Computed values

Within rSCAN, Nb2C (P-3m1) (-1.2% uniaxial strain along [0001]) is found to have an atomic volume of 14.0 A^3/atom.
Within PET-OMat-S (machine-learned potential), TiAg intermetallic (#187) (SL with (m, n) = (1, 1)) is found to have an atomic volume of 17.2 A^3/atom. In the lab, TiAg (P4/mmm) shows a volume of 17.17 Å³/atom (diffraction).